{"formula": "Lu6TeO12", "sg": "R-3", "xc": "rev-vdW-DF2", "V/N [Å³ per atom]": 13}
{"formula": "Ca2CrSbO6", "sg": "P21/c", "xc": "PBEsol", "V/N [Å³ per atom]": 11}
{"formula": "Ge6TeSe5", "sg": "Cm", "xc": "SevenNet-0 (machine-learned potential)", "V/N [Å³ per atom]": 25}
{"formula": "Cs2CeCl6", "sg": "Fm-3m", "xc": "MACE-MPA-0 (machine-learned potential)", "V/N [Å³ per atom]": 37, "measured": "Cs2CeCl6 (P-3m1): volume = 32.48 Å³/atom (diffraction)"}
{"formula": "HgMgSe2", "sg": "I-42d", "xc": "PBEsol", "V/N [Å³ per atom]": 28}
{"formula": "Be6Mn8Si6O24SeS", "sg": "P23", "xc": "HISS", "remark": "not the ground state", "V/N [Å³ per atom]": 12}
{"formula": "Ti2Ru3Sb2", "sg": "R3m", "xc": "r2SCAN", "V/N [Å³ per atom]": 17}
{"formula": "CaIn2Ge2", "sg": "P-3m1", "xc": "r2SCAN", "V/N [Å³ per atom]": 25}
{"formula": "PdPt3Te8", "sg": "R-3", "xc": "PBEsol", "V/N [Å³ per atom]": 24}
{"formula": "MgTi", "sg": "P4/nmm", "xc": "r2SCAN+rVV10", "V/N [Å³ per atom]": 19}
{"formula": "YCo2Ga2", "sg": "P4/nmm", "xc": "PBEsol", "V/N [Å³ per atom]": 16}
{"formula": "Sc2TiAs3", "sg": "I4/mmm", "xc": "SevenNet-0 (machine-learned potential)", "V/N [Å³ per atom]": 19}
{"formula": "hcp Al", "xc": "EAM (force field)", "V/N [Å³ per atom]": 17, "measured": "Al (Fm-3m): volume = 16.60 Å³/atom (diffraction)"}
{"formula": "Sn3SiO8", "sg": "Immm", "xc": "PBEsol", "V/N [Å³ per atom]": 11}
{"formula": "GaAlAsSb", "sg": "Pmc21", "xc": "PET-OMat-S (machine-learned potential)", "V/N [Å³ per atom]": 27}
{"formula": "SnGe5SSe5", "sg": "Pm", "xc": "PET-OMAD-S (machine-learned potential)", "V/N [Å³ per atom]": 22}